DFT results

GGA-PBEsol predicts that RhPtAs (F-43m, no. 216) has a resistivity times mean free path, ρλ (mean over directions) of 13.42 10⁻¹⁶ Ω m².

vdW-DF2 gives YTiPtPd (F-43m, no. 216) a formation energy of -0.81 eV/atom.

r²SCAN-L gives Ta2Si (I4/mcm, no. 140) a formation energy of -0.52 eV/atom. Experimentally, it has a formation enthalpy of -30.7 kcal/mol (298 K).

SevenNet-l3i5 (machine-learned potential) gives Nb2MnVPt4 (Cmmm, no. 65) a formation energy of -0.55 eV/atom.

AM05 gives LiAgLuBiTe4 (P2/m, no. 10) an energy of mixing from Li2LuBiTe4 and Ag2LuBiTe4 in the P2/m structure of -14.28 meV/atom.

LAK gives Cs2RuBr6 (Fm-3m, no. 225) a largest spin moment on one atom of 1.499 μB.

PET-OMAD-S (machine-learned potential) predicts that GaPO4 (I-4, no. 82) has a volume of 15.1 Å³/atom. Experimentally, GaPO4 (P3121) has a volume of 12.60 Å³/atom (173 K, diffraction).

BEEF-vdW predicts that NaLi3B2F10 (C2/m) (-0.5% biaxial strain in the (001) plane) has a calculated smallest direct gap of 7.415 eV.

GGA-PBEsol gives B2NP (Pmn2_1, no. 31) (strained +5.4% in shear between [100] and [010]) a mean distance to the nearest neighbour of 1.663 Å, a shortest distance from P to its first shell of neighbours of 1.851 Å and a longest distance from P to its first shell of neighbours of 1.962 Å.

HSE06 gives InCu2Bi (Pmmn) a density of states within about 0.2 eV of the Fermi level of 0.282 states/eV per atom.

r²SCAN+D3(BJ) gives BaIn2O4 (P2_1/m, no. 11) a mean electron effective mass of 0.34 m_e.

evGW0@r²SCAN predicts that NaMgSb (P4/nmm) has a calculated smallest direct gap of 2.037 eV.

GGA-PBEsol gives PtNiCoAl3 (P4mm, no. 99) a volume of 12.4 Å³/atom.

r²SCAN predicts that ordered Sc0.5In0.25Al0.25N (P2/m, no. 10) (remark: without LO-TO splitting) has a highest zone-center phonon frequency of 696 cm-1.

r²SCAN predicts that Ta2Nb2Co (I4/mmm, no. 139) has a volume of 16.3 Å³/atom.

HSE06 gives YNi3Cu2 (P6/mmm, no. 191) a lowest optical phonon at the zone centre (negative if imaginary) of 43.68 cm⁻¹.